crystal	symmetry	system	experiment	method	calculated E_g [eV]
AgCuCl6	R-3	at 4.5 GPa	-	GFN1-xTB (tight binding)	0.00
Ti2ZrSe2Te4	P3m1	-0.8% biaxial strain in the (0001) plane	-	GGA-PBEsol	0.00
TaPt2Pd	Pmmn	+1.6% biaxial strain in the (001) plane, other dimensions held	-	MS-B86bl	0.00
B3Sb2As	P3m1	-	-	TASK	1.05
La2TaNbO8	P2	+2.25% shear strain between [100] and [010]	-	GW (G0W0 from r²SCAN)	5.39
FeCoSe	P-3m1	-	-	r²SCAN+D3(BJ)	0.00
ordered SnS0.25Se0.75	C2/m	-2.4% uniaxial strain along [001], other dimensions held	unstrained SnS0.25Se0.75 (alloy, Pnma): band gap = 0.94 eV (300 K)	WC	0.00
Ag6AsPS6	R3	-	-	HSE06@PBE	1.80